First-principles data

AsF5 [I4/m] (at 1 GPa) was studied in SevenNet-l3i5+D3(BJ) (machine-learned potential), where its atomic volume equals 13.0 Å^3/atom. When AsF5 (P63/mmc) at ambient pressure is measured, the volume is 15.42 Å³/atom (diffraction).
Within PBEsol, trirutile-type magnesium tantalate (uniaxial [001] strain of +3.6%) is found to have an atomic volume of 11.6 Å^3/atom. In the lab, unstrained MgTa2O6 (P42/mnm) shows a volume of 11.38 Å³/atom (diffraction).
Within PBEsol, Co8Mo2NbTa [P3m1, #156] (uniaxial [1-100] strain of +1%) is found to have an atomic volume of 12.0 Å^3/atom.
ZrSe2 [Fm-3m] was studied in PBEsol, where its atomic volume equals 23.2 Å^3/atom.
Within PBEsol, Pb4SnSe5 [I4/mmm] (+1.2% biaxial strain in the (001) plane) is found to have an atomic volume of 28.6 Å^3/atom.
Within PBEsol, cubic potassium antimonide (external pressure of 0.5 GPa) is found to have an atomic volume of 35.5 Å^3/atom. As measured, K3Sb (Fm-3m) at ambient pressure has a volume of 38.29 Å³/atom (diffraction).
Within Stillinger-Weber (force field), Zn2SSe [P3m1] is found to have an atomic volume of 21.4 Å^3/atom.
Within CHGNet 0.3.0 (machine-learned potential), Ce2S5Sn [Pbam, #55] (under biaxial strain of +0.5% in the (100) plane) (remark: doubtful: it relaxed to a cell whose proportions differ from the given one's by over 8%) is found to have an atomic volume of 22.4 Å^3/atom.
CNTiZr [P4/mmm, #123] (uniaxial [100] strain of +3%) was studied in SevenNet-0 (machine-learned potential), where its atomic volume equals 11.7 Å^3/atom.
Within MACE-MPA-0 (machine-learned potential), O6SeW [P4/mmm, #123] is found to have an atomic volume of 13.6 Å^3/atom.
Within PET-OMat-S (machine-learned potential), Si4Sn [R-3m, #166] (under biaxial strain of +1.2% in the (10-10) plane) is found to have an atomic volume of 23.6 Å^3/atom.
BaO6PbTi2 [Fm-3m, #225] was studied in LDA, where its atomic volume equals 12.0 Å^3/atom.
Within PBEsol, AgAlPt3O8 [R3m] (+1% biaxial strain in the (0001) plane) is found to have an atomic volume of 11.8 Å^3/atom.
Within LDA, Al3AsP2 [P3m1, #156] (uniaxial [0001] strain of +0.75%) is found to have an atomic volume of 20.8 Å^3/atom.
Within GFN1-xTB (tight binding), GeSi4 [R-3m, #166] is found to have an atomic volume of 22.3 Å^3/atom.
Within PET-OMat-S (machine-learned potential), FeMgO2 [R-3m, #166] (uniaxial [1-100] strain of +3%) is found to have an atomic volume of 10.3 Å^3/atom.
Au4Co15Sb [P4/mmm, #123] was studied in PBE, where its atomic volume equals 12.8 Å^3/atom.
8H-zinc sulfide [P63mc, #186] (uniaxial [0001] strain of +1.5%) was studied in Stillinger-Weber (force field), where its atomic volume equals 19.8 Å^3/atom. As measured, unstrained ZnS (8-layer polytype, P63mc) has a volume of 19.71 Å³/atom (diffraction).
Within PET-OMat-S (machine-learned potential), niobium phosphide (NbP) [I41md, #109] is found to have an atomic volume of 16.2 Å^3/atom.
titanium orthosilicate (TiSiO4) [Cmmm, #65] (under biaxial strain of -1.5% in the (001) plane) was studied in PBEsol, where its atomic volume equals 8.9 Å^3/atom.
L11 CoPt was studied in MEAM (force field), where its atomic volume equals 13.6 Å^3/atom. In experiments on CoPt (P4/mmm), the volume is 13.34 Å³/atom (diffraction).
cubic perovskite lead hafnate was studied in PBE, where its atomic volume equals 14.2 Å^3/atom. In experiments on PbHfO3 (Pbam), the volume is 14.10 Å³/atom (100 K, diffraction).
Within r2SCAN+rVV10, 2H-chromium diselenide (under biaxial strain of +1% in the (0001) plane) is found to have an atomic volume of 19.3 Å^3/atom.
Ag5AsBr2 [R-3m, #166] (external pressure of 1 GPa) was studied in PBEsol, where its atomic volume equals 21.8 Å^3/atom.
Co4Hf4Si7 [I4/mmm] was studied in PBE, where its atomic volume equals 13.9 Å^3/atom.
Within PBE, GeO6Si2 [C222, #21] (under biaxial strain of -1% in the (001) plane) is found to have an atomic volume of 14.7 Å^3/atom.
Mn2O6TiZr [R3, #146] was studied in rigid-ion Morse (force field) (remark: not the ground state), where its atomic volume equals 11.9 Å^3/atom.
O8Si3Sn [Cmmm, #65] (under biaxial strain of +1% in the (001) plane) was studied in PET-OMat-S (machine-learned potential), where its atomic volume equals 9.2 Å^3/atom.
AgCu2Sn [Pmm2] (-0.75% uniaxial strain along [001]) was studied in PET-OMat-S (machine-learned potential), where its atomic volume equals 16.2 Å^3/atom.
Within optB88-vdW, ReS8TaV2 [P2/m, #10] is found to have an atomic volume of 18.5 Å^3/atom.
Within r²SCAN, Na2BiSbO6 [R3] (-1% biaxial strain in the (0001) plane) is found to have an atomic volume of 13.4 Å^3/atom.
GaIn3S2Se2 [R3m, #160] was studied in BLYP+D3, where its atomic volume equals 28.0 Å^3/atom.